* Cu2O16Zr7 (space group Fddd): r2SCAN density 6.01 g/cm³, energy above the lowest-energy combination of other phases 100 meV/atom, E_coh per atom 6.89 eV atom⁻¹
* Ag2GeHgS2Te2 (space group C2): r2SCAN+rVV10 formation energy from the elements -0.17 eV atom⁻¹
* Ga2S3SeSr (space group Fddd): HSE06 calculated bandgap energy 3.61 eV
* Mg3Pd20Si6 (space group F-43m): r2SCAN volume 15.3 Å^3/atom
* As3Bi2O12Sb3 (space group P-1): r2SCAN volume 17.1 Å^3/atom
* LaTa3W3MoS14 (space group P-6), (0001) surface: r2SCAN+rVV10 semilocal ionisation potential IP = E_vac − EV 3.29 eV, electron affinity χ from a semilocal functional 2.18 eV
* Al4GeP3 (space group P-43m), (210) surface: r2SCAN surface formation energy 0.83 J m-2
* CsNi2Te3 (space group R-3m): r2SCAN+rVV10 calculated bandgap energy 0.23 eV
* CoO4V (space group Cmcm): r2SCAN density 4.55 g/cm³, energy above the lowest-energy combination of other phases 23 meV/atom, E_coh per atom 5.44 eV atom⁻¹
* SnWO4 (space group P21/c): r2SCAN net spin moment 0.00 Bohr magnetons per atom
* N2O3Zr3 (space group Cc): r2SCAN density 5.02 g/cm³, E_coh per atom 7.26 eV atom⁻¹
* Ga2TeS (space group Pnnm): optB86b-vdW volume 26.2 Å^3/atom
* CPaSi2V2 (space group I4/mmm): r2SCAN formation energy from the elements -0.20 eV atom⁻¹
* Nb4O5 (space group P42/nmc): r2SCAN bulk modulus 247 GPa
* Bi8Te3 (space group R-3m): r2SCAN+D4 density 8.75 g/cm³, energy above the lowest-energy combination of other phases 6 meV/atom, total DOS at the Fermi energy 0.05 per eV per atom
* Ga2MgTe4 (space group Pc): derived from HSE06, and from the study of doping limits (r2SCAN+rVV10, against HSE06's band edges) energy difference between the n-type and p-type doping limits 0.71 eV
* Ga5IrTi (space group P4/mmm): r2SCAN volume 16.2 Å^3/atom
* CN2Sr (space group R-3c), NSP calculation: r2SCAN formation energy from the elements -0.90 eV atom⁻¹; vs experimental value: CN2Sr (phase not stated): formation enthalpy -72.5 kcal/mol (298 K)
* CaLa2O6Zr (space group Ibca): r2SCAN net spin moment 0.00 Bohr magnetons per atom
* Li16S11V3 (space group R-3m): HSE06 calculated minimum direct energy gap 3.17 eV
* Cd2Mg3S5 (space group I-4m2): the study of doping limits (r2SCAN, against HSE06's band edges) Fermi-level limit for hole doping, measured upward from the top of the valence band 0.24 eV, upper limit of the Fermi level under n-type doping, measured down from the CBM -0.38 eV
* Ca2DyNbO6 (space group Pc): r2SCAN total (electronic + ionic) dielectric constant 34.2; vs experimental value: CaDy0.5Nb0.5O3 (alloy): static permittivity 32 (ceramic, microwave frequency)
* BaF7Ta (space group Pa-3): r2SCAN+rVV10 net spin moment 0.00 Bohr magnetons per atom
* Hf2Se6Th (space group P-31m): r2SCAN+D4 formation energy from the elements -1.64 eV atom⁻¹
* Pt5SiTh (space group P4/mmm), neutral Pt-site vacancy (V_Pt): r2SCAN with the RPA's correction Pt vacancy formation energy with RPA correction 1.40 eV
* S7Sc2Si2 (space group P2_1/c): r2SCAN formation energy from the elements -1.28 eV atom⁻¹
* CaGe2Ir3RuSi4Y5 (space group Cm): r2SCAN formation energy from the elements -1.02 eV atom⁻¹
* Bi3C7Cs (space group Pc): r2SCAN+rVV10 net spin moment 0.00 Bohr magnetons per atom
* CuGa3O6 (space group Cm): r2SCAN+U bulk modulus 172 GPa
* 2H-MoTe2 (space group P63/mmc): r2SCAN formation energy from the elements -0.30 eV atom⁻¹; vs experimental value: MoTe2 (P21/m): formation enthalpy -84 kJ/mol, or -0.2902 eV/atom (powder, 298.15 K, quoted from O'Hare and Hope)
* BaB3P5 (space group P-421m): PBEsol net spin moment 0.00 Bohr magnetons per atom
* (10-11) Ba2Cu2Te surface (space group R-3m): PBEsol WF 1.70 eV